Crystal  Space group  Case  Theory  Remark  Result  experiment
Hf2Ru3Zr  P4/mmm, tetragonal  -  OFR2  doubtful: it includes the strain energy of another functional's geometry  ΔH_f -0.76 eV per atom  -
AlInTe2  I4/mcm, tetragonal  -  PBEsol  -  atomic volume 28.9 A^3/atom  -
wurtzite CdS  -  under biaxial strain of +1.5% in the (0001) plane  PBEsol  -  strain energy per atom 3.093 meV atom⁻¹; avg. in-plane stress (+ = tension) 1.397 GPa  -
IrNbTaTi  F-43m, cubic  -  r2SCAN  -  atomic volume 16.1 A^3/atom  -
Al4GaInTe6  Cm, monoclinic  -  r²SCAN+D3(BJ)  -  harmonic mean of the directional hole effective masses 0.495 m_0; highest Γ-point phonon frequency of the simulation cell 423.5 cm-1; GaAl2Te3–InAl2Te3 mixing energy (C2/m endmembers as reference) 3.019 meV atom⁻¹  -
C2GeSi  R3m, rhombohedral  under 20 GPa  PBEsol  -  atomic volume 10.6 A^3/atom  -
half-Heusler IrSbTi  -  under 2 GPa  HSE06  -  calculated band gap E_g 1.71 eV  IrSbTi (F-43m) at ambient pressure: optical gap 2.4 eV (diffuse reflectance)
SiY2  R-3m, rhombohedral  -  PBEsol  -  density of states N(E) averaged over approximately E_F ± 0.2 eV 1.216 states/eV per atom; average Fermi velocity 2.367 10⁵ m/s  -